Simulation summary

ZrTiCo<sub>2</sub>Cu<sub>2</sub>In<sub>2</sub> in P-4m2 (ε<sub>biax</sub> = -0.8% in the (110) plane) was studied in r2SCAN meta-GGA, where its unit cell dimension a equals 4.383 Å, its c-axis length equals 6.197 Å, its ρ equals 8.560 g/cm3, its mean distance to the closest neighbouring atom equals 2.656 Å, its minimum first-shell coordination distance d<sub>min</sub> of In equals 2.628 Å and its longest center-to-vertex distance in the In coordination polyhedron equals 3.128 Å.

Within r2SCAN meta-GGA, epsilon-titanium monoxide is found to have a unit cell dimension a of 4.980 Å, a c-axis length of 2.865 Å, a ρ of 5.169 g/cm3, a mean distance to the closest neighbouring atom of 2.008 Å and an average distance d<sub>avg</sub> from Ti to the 3 nearest atoms of 2.052 Å. In the lab, it shows a = 4.994, c = 2.877 Å (single crystal, X-ray diffraction). In the lab, TiO (NaCl structure, Fm-3m) shows a density of 4.93 g/cm³ (about 16% of lattice sites vacant).

Within r2SCAN meta-GGA, Zr3ScAg4 in I4mm is found to have a unit cell dimension a of 4.908 Å, a c-axis length of 13.26 Å, a ρ of 7.798 g/cm3 and a mean distance to the closest neighbouring atom of 2.905 Å.

Within r2SCAN meta-GGA, Ti<sub>3</sub>VC<sub>2</sub>N<sub>2</sub> in R-3m is found to have a unit cell dimension a of 3.002 Å, a c-axis length of 29.41 Å, a ρ of 5.351 g/cm3 and a mean distance to the closest neighbouring atom of 2.111 Å.

YScIn<sub>2</sub>N<sub>4</sub> in Cmmm was studied in HSE06 hybrid DFT, where its unit cell dimension a equals 6.599 Å, its b lattice parameter equals 9.351 Å, its c-axis length equals 3.299 Å, its ρ equals 6.844 g/cm3 and its mean distance to the closest neighbouring atom equals 2.307 Å.

Na<sub>2</sub>LiRhH<sub>6</sub> in P-3m1 (ε<sub>biax</sub> = +1.6% in the (0001) plane) was studied in HSE06 hybrid DFT, where its unit cell dimension a equals 5.288 Å, its c-axis length equals 4.974 Å, its ρ equals 2.232 g/cm3, its mean distance to the closest neighbouring atom equals 1.838 Å, its minimum first-shell coordination distance d<sub>min</sub> of Na equals 2.383 Å and its longest center-to-vertex distance in the Na coordination polyhedron equals 2.670 Å.

Ta4AlGe in I422 was studied in r2SCAN meta-GGA, where its unit cell dimension a equals 6.287 Å, its c-axis length equals 5.112 Å, its ρ equals 13.53 g/cm3, its mean distance to the closest neighbouring atom equals 2.645 Å and its average distance d<sub>avg</sub> from Ge to the 10 nearest atoms equals 2.663 Å.

yttrium fluoroselenide in Pnma was studied in DFT (PBEsol), where its unit cell dimension a equals 11.39 Å, its b lattice parameter equals 4.052 Å, its c-axis length equals 5.560 Å, its ρ equals 4.836 g/cm3 and its mean distance to the closest neighbouring atom equals 2.440 Å. When it is measured, a = 9.912, b = 4.08, c = 6.314 Å (diffraction, on the paper's own axes).

Within HSE06 hybrid DFT, orthorhombic tridymite (SiO2) in C2221 (+1% biaxial strain in the (001) plane) is found to have a unit cell dimension a of 5.080 Å, a b lattice parameter of 8.946 Å, a c-axis length of 8.354 Å, a ρ of 2.102 g/cm3, a mean distance to the closest neighbouring atom of 1.606 Å and a minimum first-shell coordination distance d<sub>min</sub> of O of 1.602 Å. Experimentally, SiO2 (C2221) has a = 5.034, b = 8.755, c = 8.212 Å (diffraction, on the paper's own axes). Experimentally, unstrained SiO2 (α-tridymite, C2221) has a density of 2.26 g/cm³.

Within HSE06 hybrid DFT, 3R delafossite YCuO<sub>2</sub> is found to have a unit cell dimension a of 3.522 Å, a c-axis length of 17.12 Å, a ρ of 4.995 g/cm3, a mean distance to the closest neighbouring atom of 1.939 Å and an average distance d<sub>avg</sub> from Y to the 6 nearest atoms of 2.279 Å. In the lab, it shows a = 3.53, c = 17.13 Å (3-layer polytype, powder).

Ba<sub>2</sub>SeH<sub>2</sub> in P-3m1 (at 2 GPa) was studied in r2SCAN meta-GGA, where its unit cell dimension a equals 4.502 Å, its c-axis length equals 7.405 Å, its ρ equals 4.543 g/cm3, its mean distance to the closest neighbouring atom equals 2.779 Å, its minimum first-shell coordination distance d<sub>min</sub> of Ba equals 2.665 Å and its longest center-to-vertex distance in the Ba coordination polyhedron equals 2.747 Å.

Within DFT (PBEsol), CuGeF<sub>6</sub> in P-1 is found to have a unit cell dimension a of 4.873 Å, a b lattice parameter of 5.046 Å, a c-axis length of 5.172 Å, a ρ of 4.317 g/cm3 and a mean distance to the closest neighbouring atom of 1.825 Å.